DFT results

We ran HSE12s on tetragonal La2Pd2PBiO2 (P4mm, #99) (at 2.5 GPa) and found that its density of states within about 0.2 eV of the Fermi level is 0.347 states/eV per atom. When Nb3In (P4/mmm) is calculated with optB88-vdW, the density of states within about 0.2 eV of the Fermi level is 0.668 states/eV per atom. We ran r2SCAN-L on trigonal YPd2AgGa2 (P-3m1, #164) and found that its density of states within about 0.2 eV of the Fermi level is 0.434 states/eV per atom. When orthorhombic Ca2Ag3 (Immm, #71) (fixed Ca2Pd3 cell) is calculated with HSE06, the density of states within about 0.2 eV of the Fermi level is 0.427 states/eV per atom. We ran mBEEF on L12 Mn3Ge (Pm-3m, #221) (+2% equibiaxial strain in (001), other strain components zero) (remark: doubtful: the cells may be in different spin or electronic states, so their differences needn't come from the stated change) and found that its density of states within about 0.2 eV of the Fermi level is 0.850 states/eV per atom, its mean Fermi velocity is 1.848 10⁵ m/s, its spin polarisation near the Fermi level is -20.39 %, its largest spin moment on one atom is 2.924 μB, its energy relative to the unstrained cell is 9.815 meV/atom and its mean in-plane stress, positive in tension is -3.704 GPa. When unstrained Mn3Ge (Pm-3m) is measured, the ordered moment is 0.87 μB (powder, for Mn, saturation magnetisation per Mn). When HfRhPdCu (Pmmm) is calculated with HSE06, the density of states within about 0.2 eV of the Fermi level is 0.168 states/eV per atom and the mean Fermi velocity is 4.297 10⁵ m/s. We ran r2SCAN on tetragonal ZrSe (P4/nmm, #129) (fixed ZrS cell) and found that its density of states within about 0.2 eV of the Fermi level is 0.642 states/eV per atom and its mean Fermi velocity is 4.108 10⁵ m/s. We ran vdW-DF-cx on orthorhombic V3Ag (Cmmm, #65) and found that its density of states within about 0.2 eV of the Fermi level is 1.097 states/eV per atom and its mean Fermi velocity is 2.766 10⁵ m/s.